formula	space group	system	functional	remark	result	experimental value
KSbSe2	P2/c	(001) surface, 18.8 Å film	DFT-PBE	-	average nearest-neighbor distance ⟨dNN⟩ 2.762 Å; film thickness measured between the outermost atomic centers 15.93 Å; shortest nearest-neighbor distance 2.509 Å	-
CsCl-type SiCo	-	(110) slab, 5.9 Å thin film	DFT-PBE	-	average nearest-neighbor distance ⟨dNN⟩ 2.366 Å; film thickness measured between the outermost atomic centers 4.112 Å; shortest nearest-neighbor distance 2.313 Å	-
CoNiSi2	P2_1	(100) slab, 8.8 Å thin film	DFT (LDA)	doubtful: it includes the strain energy of another functional's geometry	surface energy γ 2.4 J/m²	-
MgZn4SSe4	R3m	(11-20) slab, 4.0 Å thin film	DFT-PBE	-	average nearest-neighbor distance ⟨dNN⟩ 2.375 Å; film thickness measured between the outermost atomic centers 2.787 Å; shortest nearest-neighbor distance 2.259 Å	-
FeMnSSe	R3m	(11-20) surface, 5.2 Å film	DFT-PBEsol	-	magnetization M 1.3 μB/atom	-
Nb2Cr2CN	P4mm	-	RPBE	-	electronic DOS in a window of about ±0.2 eV centered on the Fermi energy 0.400 states/eV per atom	-
ordered W0.2Mo0.8	C2/m	(100) slab, 6.5 Å thin film	BLYP	-	electron work function 3.5 eV	-
GaAl2PAs2	I-4m2	-	DFT-PBE	-	unit cell dimension a 4.005 Å; lattice parameter c 16.95 Å; crystal density 3.720 g/cm³; average nearest-neighbor distance ⟨dNN⟩ 2.440 Å; mean nearest-neighbour (NN) distance of phosphorus for a coordination number of 4 2.410 Å	-
Ge4SnSiN8	Pm	-	vdW-DF-cx	doubtful: it includes the strain energy of another functional's geometry	enthalpy of formation -0.2 eV atom⁻¹	-
ordered W0.25Mo0.75S2	Pm	isolated sheet, 1L	DFT-r2SCAN	-	computed Eg^dir 1.910 eV	-
TaW	Cmmm	(100) slab, 9.6 Å thin film	DFT (LDA)	-	electronic DOS in a window of about ±0.2 eV centered on the Fermi energy 1.185 states/eV per atom	-
TiO2(B)	C2/m	(100) slab, 11.7 Å thin film	Buckingham (force field)	-	surface energy γ 1.2 J/m²	TiO2 (rutile, P42/mnm): mean surface energy = 2.2 J/m² (calorimetry)
ordered Ge0.5Si0.5O2	Pmn2_1	(100) slab, 4.2 Å thin film	DFT (LDA)	-	valence band maximum below the vacuum level 7.5 eV	-
phenacite-type Ge3N4	-	(0001) slab, 6.2 Å thin film	HSE06@PBE	-	computed Eg^dir 2.408 eV	-
ordered Mg0.5Zn0.5F2	Cmmm	(100) slab, 13.4 Å thin film	DFT-PBEsol	-	valence band maximum below the vacuum level 9.0 eV	-
PaS2	Fm-3m	-	MACE-MPA-0 (machine-learned potential)	-	ω_max(Γ) of the simulation cell 285.3 1/cm	-
SbSeI	Pnma	-	PBE+D3(BJ)	-	unit cell dimension a 8.619 Å; b lattice parameter 4.112 Å; lattice parameter c 10.42 Å	a = 8.698, b = 4.127, c = 10.412 Å (diffraction, on the paper's own axes)
HfSi2	Fddd	-	DFT-PBE	-	atomic volume 16 Å³/atom	HfSi2 (Cmcm): volume = 16.23 Å³/atom (diffraction)
HfTiO4	P21212	(010) surface, 7.6 Å film	DFT-PBEsol	-	surface energy γ 1.4 J/m²	-
Sc3AlN4	C2/m	(010) surface, 4.6 Å film	r2SCAN+D3(BJ)	-	EA 3.0 eV	-
ordered Sc0.5Al0.5N	P3m1	neutral N vacancy defect (Vac(N)) (site 7 of 8), 48 atoms/cell	DFT-PBE	-	computed max. energy gap near EF 1.250 eV; computed electronic gap between occupied and empty levels 0.195 eV	-
monoclinic InSe	-	-	PBE+D3(BJ)	-	computed Eg^dir 0.999 eV	InSe (rhombohedral, R3m): smallest direct gap = 1.35 eV
SrCd2PSb	P3m1	(11-20) slab, 4.5 Å thin film	DFT-PBEsol	-	surface energy γ 0.5 J/m²	-
Ga15FeSe16	P3m1	-	PBE+D3(BJ)	-	largest single-site spin moment (m_max) 2.819 μ_B	-